Crystal & Space group & System & experiment & Functional & Result \\
\hline
S1 Se3 Sn2 & P2/m & - & - & PBE+D3(BJ) & unit cell dimension a 6.571 angstrom; unit-cell parameter b 3.799 angstrom; lattice parameter c 11.96 angstrom; ρ 5.635 g/cm3; mean nearest-neighbour distance 2.684 angstrom; ∠(a, c) of the conventional cell 90.06 deg \\
C4 Hf1 Si3 & P3m1 & - & - & PBE & unit cell dimension a 3.192 angstrom; lattice parameter c 10.71 angstrom; ρ 5.459 g/cm3; mean nearest-neighbour distance 1.932 angstrom; mean Hf–neighbor distance (4 nearest neighbors) 2.119 angstrom \\
Co9S8 & I4/mmm & P substituting for S (5-fold site), 1 in 16 & - & PBEsol & unit cell dimension a 6.808 angstrom; lattice parameter c 9.666 angstrom; avg. dopant–NN distance (5 neighbors) 2.212 angstrom; change in average atomic volume -0.107 % \\
LaMg4Si3 & P4/mmm & Bi substituting for Si (8-fold site), 1 in 12 & - & PBEsol & unit cell dimension a 4.434 angstrom; lattice parameter c 8.775 angstrom; avg. dopant–NN distance (8 neighbors) 2.907 angstrom; change in average atomic volume 2.707 % \\
LiTi3S6 & P-3m1 & Sn substituting for Ti (site 2 of 2), 1 in 9 & - & PBE+D3(BJ) & unit cell dimension a 3.431 angstrom; lattice parameter c 17.08 angstrom; avg. dopant–NN distance (6 neighbors) 2.575 angstrom; change in average atomic volume 3.677 % \\
Au1 Zr2 & I4/mmm & - & a = 3.28, c = 11.6 Å (C11b) & PBEsol & unit cell dimension a 3.265 angstrom; lattice parameter c 11.54 angstrom; ρ 10.24 g/cm3; mean nearest-neighbour distance 2.954 angstrom; min. internuclear distance 2.954 angstrom \\
RbAu3Se2 & P-3m1 & Sb substituting for Se, 1 in 12 & - & PBE & unit cell dimension a 6.128 angstrom; lattice parameter c 5.901 angstrom; avg. dopant–NN distance (3 neighbors) 2.631 angstrom; change in average atomic volume -0.385 % \\
Ge3C & R3m & Al substituting for Ge (next to 3 C), 1 in 21 & - & LDA & unit cell dimension a 3.539 angstrom; lattice parameter c 18.19 angstrom; avg. dopant–NN distance (3 neighbors) 2.138 angstrom; change in average atomic volume -1.114 % \\
KRbH2 & P4/mmm & Cs substituting for K, 1 in 8 & - & r²SCAN & unit cell dimension a 4.164 angstrom; lattice parameter c 5.888 angstrom; avg. dopant–NN distance (6 neighbors) 3.103 angstrom; change in average atomic volume 2.277 % \\
In1 N3 Sc2 & P$\bar{3}$m1 & Pb-on-In substitution (Pb$_\text{In}$), 1-in-6 replacement & - & PBEsol & unit cell dimension a 3.226 angstrom; lattice parameter c 15.65 angstrom; avg. dopant–NN distance (6 neighbors) 2.329 angstrom; change in average atomic volume 0.840 % \\
BaHg2Si2Se7 & Pc & - & - & PBEsol & unit cell dimension a 7.102 angstrom; unit-cell parameter b 7.580 angstrom; lattice parameter c 14.47 angstrom \\
Al1 Ga1 Ni8 Y2 & Cmmm & - & - & PBEsol & unit cell dimension a 4.931 angstrom; unit-cell parameter b 8.352 angstrom; lattice parameter c 7.931 angstrom \\
InBr & Cmcm & Te substituting for Br, 1 in 12 & - & PBE & unit cell dimension a 4.712 angstrom; unit-cell parameter b 12.54 angstrom; lattice parameter c 4.463 angstrom; avg. dopant–NN distance (5 neighbors) 3.160 angstrom; change in average atomic volume -3.714 % \\
Al2 Bi1 P1 & R$\bar{3}$m & Hf-on-Al substitution (Hf$_\text{Al}$), doped with 3.12% hafnium and biaxially strained by -1.2% in the (0001) plane & - & PBEsol & unit cell dimension a 3.646 angstrom; lattice parameter c 21.04 angstrom; avg. dopant–NN distance (3 neighbors) 2.577 angstrom; change in average atomic volume -0.400 % \\
CuAl5 & P-3m1 & - & - & PBEsol & unit cell dimension a 2.809 angstrom; lattice parameter c 26.86 angstrom \\
Hg1 S1 Te1 Zn1 & R3m & - & - & PBE & unit cell dimension a 4.317 angstrom; lattice parameter c 20.92 angstrom; ρ 6.279 g/cm3; mean nearest-neighbour distance 2.493 angstrom; min. internuclear distance 2.335 angstrom \\
Al1 In1 N3 Sc1 & Cm & - & - & PBEsol & unit cell dimension a 16.17 angstrom; unit-cell parameter b 3.112 angstrom; lattice parameter c 5.477 angstrom; ρ 5.837 g/cm3; mean nearest-neighbour distance 2.103 angstrom; ∠(a, c) of the conventional cell 109.1 deg \\
cadmium telluride (CdTe) & - & slab cut parallel to the (110) plane, thickness ≈ 9 Å & - & PBE & unit cell dimension a 4.664 angstrom; unit-cell parameter b 6.595 angstrom; mean nearest-neighbour distance 2.813 angstrom; out-of-plane distance between the outermost atoms 7.539 angstrom \\
cubic calcium zirconium oxide & - & - & a = 4.02 Å (diffraction); CaZrO3 (perovskite type, Pnma): density 4.621 g/cm³ (X-ray cell volume) & PBE & unit cell dimension a 4.138 angstrom; ρ 4.202 g/cm3; mean nearest-neighbour distance 2.240 angstrom; mean Ca–neighbor distance (12 nearest neighbors) 2.926 angstrom \\
Mg1 Si4 Zr3 & Imm2 & - & - & PBE & unit cell dimension a 3.848 angstrom; unit-cell parameter b 7.513 angstrom; lattice parameter c 9.875 angstrom; ρ 4.773 g/cm3; mean nearest-neighbour distance 2.580 angstrom; mean Mg–neighbor distance (7 nearest neighbors) 2.845 angstrom \\
tetragonal lead tetroxide & - & Ga-on-Pb substitution (Ga$_\text{Pb}$) (6-fold site), 1-in-12 replacement & - & PBEsol & unit cell dimension a 8.692 angstrom; lattice parameter c 6.566 angstrom; avg. dopant–NN distance (6 neighbors) 2.034 angstrom; change in average atomic volume -4.573 % \\
Nb1 S2 Se2 W1 & P$\bar{6}$m2 & Br-on-S substitution (Br$_\text{S}$), 1-in-8 replacement & - & PBE+D3(BJ) & unit cell dimension a 3.282 angstrom; lattice parameter c 12.35 angstrom; avg. dopant–NN distance (3 neighbors) 2.624 angstrom; change in average atomic volume 0.205 % \\
NbWMo2Se8 & P3m1 & - & - & PBE+D3(BJ) & unit cell dimension a 3.314 angstrom; lattice parameter c 25.34 angstrom \\
Cd4Se3S & P-43m & P substituting for S, 1 in 4 & - & PBE & unit cell dimension a 6.132 angstrom; avg. dopant–NN distance (4 neighbors) 2.526 angstrom; change in average atomic volume -0.060 % \\
In3GaP4 & P-43m & Si substituting for P, 1 in 16 & - & PBEsol & unit cell dimension a 5.775 angstrom; avg. dopant–NN distance (4 neighbors) 2.502 angstrom; change in average atomic volume 0.432 % \\
Cd2Sn2AsP3 & C2 & - & - & r²SCAN & unit cell dimension a 13.13 angstrom; unit-cell parameter b 5.969 angstrom; lattice parameter c 5.999 angstrom; ∠(a, c) of the conventional cell 117.0 deg \\
manganese monoxide (MnO) & R$\bar{3}$m & - & a = 4.45 Å (NaCl type, rhombohedrally distorted) & PBE & unit cell dimension a 3.183 angstrom; lattice parameter c 7.454 angstrom \\
AlN & Fm-3m & - & a = 4.045 Å (powder); AlN (2H, P63mc): density 3.26 g/cm³ & PBEsol & unit cell dimension a 4.049 angstrom; ρ 4.102 g/cm3; mean nearest-neighbour distance 2.024 angstrom; min. internuclear distance 2.024 angstrom \\
Co2 Fe2 Mn1 Ni7 & Pmmm & Cu-on-Ni substitution (Cu$_\text{Ni}$) (site 2 of 5), Cu doping level: 7.14% & - & PBE & unit cell dimension a 3.544 angstrom; unit-cell parameter b 3.611 angstrom; lattice parameter c 10.55 angstrom; avg. dopant–NN distance (12 neighbors) 2.542 angstrom; change in average atomic volume 0.630 % \\
orthorhombic perovskite strontium hafnate & Pnma & - & a = 4.069 Å (perovskite, pseudocubic cell, on the paper's own axes), density 7.6 g/cm³ (orthorhombic perovskite) & PBEsol & unit cell dimension a 5.766 angstrom; unit-cell parameter b 8.114 angstrom; lattice parameter c 5.735 angstrom; ρ 7.775 g/cm3; mean nearest-neighbour distance 2.159 angstrom; min. internuclear distance 2.070 angstrom \\
indium germanate (In$_{2}$Ge$_{2}$O$_{7}$) & Fd$\bar{3}$m & Sb-on-Ge substitution (Sb$_\text{Ge}$), 1-in-8 replacement & - & r²SCAN & unit cell dimension a 9.838 angstrom; avg. dopant–NN distance (6 neighbors) 1.971 angstrom; change in average atomic volume 3.099 % \\
tetradymite-type Sb$_{2}$SeTe$_{2}$ & R$\bar{3}$m & I-on-Se substitution (I$_\text{Se}$), I doping level: 14.3% & - & PBE+D3(BJ) & unit cell dimension a 4.226 angstrom; lattice parameter c 29.53 angstrom; avg. dopant–NN distance (6 neighbors) 3.228 angstrom; change in average atomic volume 2.611 % \\